CsCrCl₂F (space group P3₁21) was studied in r²SCAN, where its highest magnetic moment on any atom equals 3.25 μ_B, its magnetisation μ0M equals 0.40 T and its energetic preference for ferromagnetism over the lowest-lying alternative ordering equals 37 meV per magnetic atom.
V₇Ni₂Sb₈ (space group Cm) was studied in r²SCAN, where its highest magnetic moment on any atom equals 2.18 μ_B, its magnetisation μ0M equals 0.08 T, its abs((N_↑ − N_↓)/(N_↑ + N_↓)) at EF equals 14 % and its energetic preference for ferromagnetism over the lowest-lying alternative ordering equals -84 meV per magnetic atom.
La10Te9 (space group R-3m) was studied in r²SCAN+rVV10, where its cell volume per atom equals 34.6 Å³/atom.
Ca₂Pt₉B₅ (space group P3m1) was studied in r²SCAN, where its cell volume per atom equals 15.2 Å³/atom.
In experiments on Ba3CaRu2O9 (P63/mmc), the volume is 14.64 Å³/atom (diffraction). Ba₃CaRu₂O₉ (space group P-3m1) was studied in r²SCAN, where its cell volume per atom equals 14.0 Å³/atom.
Within r²SCAN+U, CeBiThF₄ (space group P6₃mc) is found to have a volumetric mass density of 8.71 g/cc and a formation energy with respect to competing phases of 45 meV/atom.
K2Hg3Se4 (space group Pbcn) was studied in r²SCAN+rVV10, where its shear modulus G equals 12 GPa and its modulus of elasticity equals 32 GPa.
Within r²SCAN+rVV10, NbOF₃ (space group C2) is found to have a formation energy from the elements of -3.23 eV atom⁻¹.